Simulation summary

cesium hexafluoroiodate(V) (R-3), biaxial ε∥ = +1%, (10-10) plane
functional: GW (G0W0 from HSE06)
computed min. direct gap: 7.432 eV

Be2MgHgSe4 (I-4), on the lattice of Be2CdHgSe4
functional: HSE06
computed min. direct gap: 2.528 eV

Zn5S2Se3 (Imm2), uniaxial [010] strain of +2.4%, laterally clamped
functional: HSE06
computed min. direct gap: 2.516 eV
lab value: ZnS0.4Se0.6 (alloy, F-43m): band gap = 2.83 eV (film, optical transmittance)

strontium yttrium oxide (Cmcm), at the lattice parameters of SrSc2O4
functional: HSE06
computed min. direct gap: 4.624 eV
lab value: unstrained SrY2O4 (Pnma): band gap = 6.1 eV (vacuum-ultraviolet reflectance)

zinc-blende GaAs (F-43m), +2.25% shear strain between [001] and [110]
functional: HSE06
computed min. direct gap: 1.178 eV
strain energy: 2.159 meV atom⁻¹
shearing stress: 1.340 GPa
lab value: unstrained GaAs (F-43m): band gap = 1.42 eV (300 K, bulk)

CsAuHgTe2 (Cmme)
functional: HSE06
computed min. direct gap: 1.846 eV

RbSnP (R3m), at the lattice parameters of KSnP
functional: DD-RSH-CAM
computed min. direct gap: 1.375 eV

Tl3IBr2 (Immm)
functional: LAK
computed min. direct gap: 2.451 eV

PbBi2S4 (R-3m)
functional: mBEEF
computed min. direct gap: 1.200 eV

wurtz-stannite Ag2CdSiS4, (010) in-plane biaxial strain of +2.4%, no out-of-plane cell relaxation
functional: HSE06
computed min. direct gap: 2.119 eV
lab value: unstrained Ag2CdSiS4 (Pmn21): band gap = 2.56 eV (powder, diffuse reflectance)

YAgSe2 (C2/m), (010) in-plane biaxial strain of +1%, no out-of-plane cell relaxation
functional: HSE06
computed min. direct gap: 2.674 eV

PbSnSSe (R3m), biaxial ε∥ = +1.6%, (0001) plane
functional: PBE0-1/3
remark: doubtful: the cells may differ in a second way, such as a distortion that only some of them made, so their differences needn't come from the stated change
computed min. direct gap: 1.372 eV

K2ScBO4 (I-4)
functional: DD-RSH-CAM
computed min. direct gap: 7.481 eV

chalcopyrite zinc silicon phosphide
functional: PBE0
computed min. direct gap: 2.652 eV
lab value: smallest direct gap = 3.03 eV (80 K, thermoreflection)

CsCuCl2 (R-3m)
functional: LDA
computed min. direct gap: 3.096 eV

Cd3Zn3S2Te4 (Cm), biaxial ε∥ = +0.5%, (001) plane
functional: PBEsol
remark: doubtful: the gap is so narrow that the bands may be crossed or inverted
computed min. direct gap: 0.133 eV

CaAg2Se2 (P-3m1)
functional: vdW-DF-C09
computed min. direct gap: 0.662 eV

Rb3K3OSe2 (Fmm2)
functional: HSE06
computed min. direct gap: 2.150 eV
orientationally averaged effective hole mass (harmonic average): 0.830 m_e

MgHg3S3Se (R3m), at the lattice parameters of CdHg3S3Se
functional: HSE06
computed min. direct gap: 0.464 eV

K2InBiCl6 (R3), +3.38% [11-20]/[0001] shear strain
functional: DD-r2SCANH
computed min. direct gap: 4.141 eV

InAl3P3Sb (P3m1), at the lattice parameters of InGa3P3Sb
functional: GW (G0W0 from r2SCAN)
computed min. direct gap: 1.347 eV

Sr2GeSe3 (P-3m1)
functional: HSE12s
computed min. direct gap: 2.229 eV

BeZn3Se3Te (R3m)
functional: HSE06
computed min. direct gap: 1.741 eV

AuAlS2 (Pccm)
functional: LDA
remark: doubtful: it relaxed to a cell whose proportions differ from the given one's by over 8%
computed min. direct gap: 1.598 eV